Simulation summary

Pb$_2$HfTiO$_6$ (P4/mmm)
functional: PBE
atomic volume: 13.5 Å³/atom

ScGaAlN$_3$ (I4mm), uniaxial strain ∥ [110]: -3%
functional: MACE-MPA-0 (machine-learned potential)
atomic volume: 10.1 Å³/atom

AsGaAl2N4 (Pm)
functional: PBEsol
atomic volume: 11.5 Å³/atom

CsCl-type ScRu, uniaxial strain ∥ [110]: -1.5%
functional: PBEsol
atomic volume: 15.8 Å³/atom
experimental value: unstrained ScRu (Pm-3m): volume 16.43 Å³/atom (diffraction)

δ-TiH$_2$ (Fm$\bar{3}$m), biaxial ε$_∥$ = -1.5%, (110) plane
functional: PBEsol
atomic volume: 7.0 Å³/atom
experimental value: unstrained TiH2 (Fm-3m): volume 7.42 Å³/atom (diffraction)

ScAl2N3 (Cm), +2.4% uniaxial strain along [100]
functional: PBE
atomic volume: 12.0 Å³/atom

GaBAs$_2$ (R3m)
functional: PET-OMAD-S (machine-learned potential)
atomic volume: 18.0 Å³/atom

Ni2CuAl3 (Pm), +0.75% biaxial strain in the (100) plane
functional: MACE-MPA-0 (machine-learned potential)
atomic volume: 13.0 Å³/atom

Co$_3$Sn$_2$ (R$\bar{3}$m), biaxial ε$_∥$ = +3%, (0001) plane
functional: PBEsol
atomic volume: 15.3 Å³/atom

MnGeO$_3$ (R3c), biaxial ε$_∥$ = -3.6%, (0001) plane
functional: rigid-ion Morse (force field)
atomic volume: 9.5 Å³/atom
experimental value: unstrained MnGeO3 (Pbca): volume 12.20 Å³/atom (diffraction)

HoEr$_2$CoGe$_3$ (C2/m)
functional: PBE
atomic volume: 20.3 Å³/atom

YSc$_4$N$_5$ (Immm)
functional: PET-OMAD-S+D3(BJ) (machine-learned potential)
atomic volume: 11.5 Å³/atom